Simulation summary

compound  symmetry  case  experimental value  functional  remark  highest zone-center phonon frequency [cm-1]
ordered Si0.5Ge0.5  Ama2  uniaxially strained by +1.6% along [100], zero transverse strain  Si0.5Ge0.5 (diamond-type random alloy, Fd-3m): highest zone-centre phonon 490 cm⁻¹ (film, 300 K, Raman scattering)  GFN1-xTB (tight binding)  without LO-TO splitting  409
Co4BC  I422  -  -  PET-OMat-S (machine-learned potential)  without LO-TO splitting  528
Fe3 La1 Si2  P6/mmm  -  -  PET-OMat-S (machine-learned potential)  not the ground state; without LO-TO splitting  413
WMoS4  -  sheet, +6% uniaxial strain in its plane, at right angles to a shortest lattice vector, other dimensions held  -  PET-OMat-S (machine-learned potential)  without LO-TO splitting  432
MoS2 (molybdenum disulfide)  -  2D sheet  -  DFT (PBE)  without LO-TO splitting  458
Sr2TiFeO6  P4/mmm  -  -  PET-OMat-S (machine-learned potential)  without LO-TO splitting  600
B20 CoSi  P213  +1% uniaxial strain along [001]  unstrained CoSi (P213): highest zone-centre phonon 420 cm⁻¹ (single crystal, infrared reflectivity)  GFN1-xTB (tight binding)  without LO-TO splitting  410
TlGaS2  -  sheet, on the lattice of TlGaSe2  -  DFT (PBEsol)  without LO-TO splitting  281
Ge2 O6 Sn1 Ti1  Fm-3m  pressure: 3 GPa  -  DFT (PBEsol)  without LO-TO splitting  896
ordered Zr0.5Ti0.5N  P4/mmm  pressure: 1.5 GPa  -  DFT (PBEsol)  without LO-TO splitting  585
orthorhombic magnesium silicon nitride  -  under biaxial strain of +2.4% in the (010) plane, other dimensions fixed  unstrained MgSiN2 (wurtzite-derived orthorhombic, Pna21): highest zone-centre phonon 1026 cm⁻¹ (powder, Raman)  DFT (PBEsol)  without LO-TO splitting  904
CsCl-type lithium auride  -  -  -  DFT (PBEsol)  without LO-TO splitting  354
Cu1 S2 Zn1  P3m1  under biaxial strain of +3% in the (0001) plane, other dimensions fixed  -  DFT (PBEsol)  without LO-TO splitting  304
Cl12 Cs4 Ge1 Hf1  R-3m  -  -  r2SCAN meta-GGA  without LO-TO splitting  325
S4 Sn1 Zr1  -  2D sheet  -  DFT (PBE)  without LO-TO splitting  336
alpha-BeCl2  Ibam  -  -  PBE+D3(BJ)  without LO-TO splitting  689
B20 cobalt monogermanide  P2_13  pressure: 5 GPa  -  r2SCAN meta-GGA  without LO-TO splitting  313
zincblende gallium arsenide  -  +2% uniaxial deformation along [111]  unstrained GaAs (F-43m): highest zone-centre phonon 269 cm⁻¹ (far-infrared ellipsometry)  GFN1-xTB (tight binding)  without LO-TO splitting  212
Ge3Si  P-4m2  +1.5% uniaxial strain along [100], other dimensions held  -  PET-OMat-S (machine-learned potential)  without LO-TO splitting  377
Co2PdNi  Cmmm  -  -  EAM (force field)  without LO-TO splitting  292
B1 Ga1 P2  P3m1  ε_biax = +0.8% in the (0001) plane  -  DFT (PBEsol)  without LO-TO splitting  704
Bi2 Ca1 Mg2  P-3m1  -1.5% uniaxial deformation along [11-20]  -  DFT (PBEsol)  without LO-TO splitting  235
InAl2Sb3  I-4m2  -  -  PET-MAD-S 1.6+D3(BJ) (machine-learned potential)  without LO-TO splitting  327
YBi2  Cmce  -  -  PET-MAD-S 1.6 (machine-learned potential)  without LO-TO splitting  135